First-principles data

Experiment gives CaAl2O4 (P21/c) a volume of 12.76 Å³/atom (diffraction).
Q: What does DFT (r2SCAN) give for calcium ferrite-type CaAl2O4 (space group Pnma)?
A: The V/N is 9.4 A^3/atom.

Q: What does EAM (force field) give for Ti3Pd5 (space group P4/mmm) (+1.2% uniaxial strain along [100])?
A: The ΔE vs. the undeformed cell is 0.043 meV/atom and the stress along the uniaxial loading direction (positive for tension) is 0.052 GPa.

Q: What does r²SCAN+D4 give for AgCu2SbSe4 (space group I-42m)?
A: The formation energy per atom is -0.19 eV atom⁻¹.

Q: What does rMS-RPBEl give for tetragonal Y$_2$SO$_6$ (space group I$\bar{4}$2m)?
A: The formation energy per atom is -2.54 eV atom⁻¹.